Calculated properties

## cubic ordered Sn₀.₁₂₅Si₀.₃₇₅Ge₀.₅ [P4̄3m, no. 215], (001) plane strained biaxially by +2%, remaining dimensions unchanged
HSE06@PBE results
calculated band gap: 0.59 eV

## monoclinic ordered Ge₁.₅Si₁.₅N₄ [Cc, no. 9]
rev-vdW-DF2 results
calculated band gap: 3.13 eV

## orthorhombic PdPtSi₂ [Pmn2₁, no. 31], -0.5% strain applied along the [100] axis
PBEsol results
calculated band gap: 0.00 eV

## hexagonal ordered Sn₀.₅Ge₀.₅ [P6̄m2, no. 187], (112̄0) plane strained biaxially by +3%, remaining dimensions unchanged
LAK results
calculated band gap: 0.00 eV

## monoclinic WNbGe₂Si₂ [Cm, no. 8], +1% isotropic strain within the (001) plane
r²SCAN results
calculated band gap: 0.00 eV

## monoclinic BiSbSe₃ [Cm, no. 8], at p = 3 GPa
PBE+D3(BJ) results
calculated band gap: 0.00 eV

## monoclinic V₂ZnO₆ [C2, no. 5], at p = 10 GPa
PBEsol results
calculated band gap: 1.94 eV
lab value: V2ZnO6 (C2): optical gap 2.09 eV (from a Tauc plot for an indirect gap, at an unstated temperature, by diffuse reflectance, on a powder)

## MgZnO2 [P3m1], +1.5% uniaxial strain along [0001]
revPBE results
calculated band gap: 1.85 eV
lab value: MgZnO2 (alloy, P63mc): band gap 4.5 eV (film)

## tetragonal MnCrTl₂Cl₆ [P4/mmm, no. 123], -3% strain applied along the [100] axis
PBE results
calculated band gap: 0.00 eV

## monoclinic GeSO₃ [P2₁/m, no. 11]
TPSS results
calculated band gap: 3.36 eV

## trigonal GaAl₂NP₂ [P3m1, no. 156], at p = 1.5 GPa
WC results
calculated band gap: 0.00 eV

## orthorhombic KGe₃P₃ [Pmc2₁, no. 26], (001) plane strained biaxially by +2.4%, remaining dimensions unchanged
HSE03 results
calculated band gap: 1.50 eV

## Sc3GaO6 [R3]
PBEsol results
calculated band gap: 4.09 eV

## cubic Ga₃ZrIr₄ [Im3̄m, no. 229], fixed Ir₄AlGa₃ cell
LAK results
calculated band gap: 0.00 eV

## Y3BiO4Se2 [Amm2]
r²SCAN results
calculated band gap: 2.16 eV

## CdO, 2D sheet, biaxially strained in plane by -2.4%
PBE+D3(BJ) results
remark: doubtful: so small a gap may close between the k-points
calculated band gap: 0.09 eV

## SrCuSb [P63/mmc], +1% biaxial strain in the (0001) plane
vdW-DF2 results
calculated band gap: 0.21 eV

## scheelite-type MoCaO₄ [I4₁/a, no. 88]
HSE06@PBE results
calculated band gap: 5.23 eV
lab value: band gap 3.87 eV (powder, optical band gap)

## CuAu-ordered Ga2AsSb [P-4m2]
HSE06 results
calculated band gap: 0.25 eV
lab value: GaAs0.5Sb0.5 (alloy, F-43m): band gap 0.81 eV

## monoclinic B₂NP [C2/m, no. 12], at p = 0.5 GPa
r²SCAN results
calculated band gap: 0.46 eV

## MoW₂S₃Se₃, 2D sheet
HSE06@PBE results
calculated band gap: 2.16 eV

## hexagonal HfSiC₂ [P6₃mc, no. 186]
HSE06@PBE results
calculated band gap: 1.81 eV

## tetragonal AgCuI₂ [P4̄m2, no. 115]
AM05 results
calculated band gap: 1.12 eV

## YScIn2N4 [P2/m]
GW (G0W0 from PBE) results
calculated band gap: 2.65 eV

## orthorhombic AuCsTe [Pmma, no. 51], -3.6% isotropic strain within the (001) plane
PBEsol results
remark: doubtful
calculated band gap: 0.84 eV

## rhombohedral PtCo₃Si₄ [R3, no. 146], shear strain of +2.4% between the [0001] and [11̄00] directions
PBE results
calculated band gap: 0.00 eV

## Ca2TiSiO6 [Fm-3m], +4.5% biaxial strain in the (001) plane, other dimensions held
r²SCAN results
calculated band gap: 2.50 eV

## rhombohedral ZnSiN₂ [R3m, no. 160]
vdW-DF-cx results
calculated band gap: 0.72 eV

## hexagonal ZnKP [P6₃/mmc, no. 194], +2% isotropic strain within the (0001) plane
r²SCAN results
calculated band gap: 1.35 eV

## monoclinic PbSnSeTe [Pm, no. 6]
HSE06@PBE results
remark: doubtful: the step to a band edge, which was taken from another method's bands, may not hold here
calculated band gap: 0.38 eV

## monoclinic B₅NP₄ [Cm, no. 8], -3% strain applied along the [010] axis
HSE06@PBE results
calculated band gap: 1.32 eV

## rhombohedral MoSTe [R3m, no. 160], -0.8% isotropic strain within the (0001) plane
GW (G0W0 from PBE) results
calculated band gap: 0.85 eV